| Formula | Symmetry | Case | Theory | Calculated smallest valence-to-conduction band gap at the same k-point [eV] | measured |
|---|---|---|---|---|---|
| Ge4OS3 | Pm | -0.8% uniaxial strain along [010] | DFT (LDA) | 1.357 | - |
| TiHfPb2O6 | I4/m | +1.6% biaxial strain in the (001) plane | DFT-HSE06 | 3.638 | - |
| Ga2TeSe | R3m | - | GW (G₀W₀@PBE) | 0.814 | GaTe0.5Se0.5 (alloy, monoclinic, C2/m): band gap = 1.8 eV (nanostructure, photoluminescence) |
| InB7N8 | Cmm2 | at 8 GPa | r²SCAN+rVV10 | 2.996 | - |
| GaCuAsBr | I2_12_12_1 | +2.25% shear strain between [100] and [010] | DFT-HSE06 | 1.131 | - |
| HfZrO4 | P21 | - | DFT-PBEsol | 3.790 | - |
| ZnMgO2 | P3m1 | -2.4% uniaxial strain along [11-20], other dimensions held | GLLB-SC | 3.877 | ZnMgO2 (alloy, P63mc): band gap = 4.5 eV (film) |
| ZrSSe | - | sheet | HSE03 | 1.433 | - |
| NaGeNO | Pca2_1 | +1.5% shear strain between [001] and [010] | HSEsol | 4.411 | - |
| TiZrHf2O8 | Pmm2 | - | WC | 2.870 | - |
| AlGa3N4 | Cm | +2% biaxial strain in the (100) plane | HSE06@PBE | 3.160 | AlGa3N4 (alloy, P63mc): band gap = 3.95 eV (film, 106 nm, 300 K, spectroscopic ellipsometry) |
| TiSiC2 | P3m1 | +2% biaxial strain in the (0001) plane, other dimensions held | DFT-HSE06 | 2.270 | - |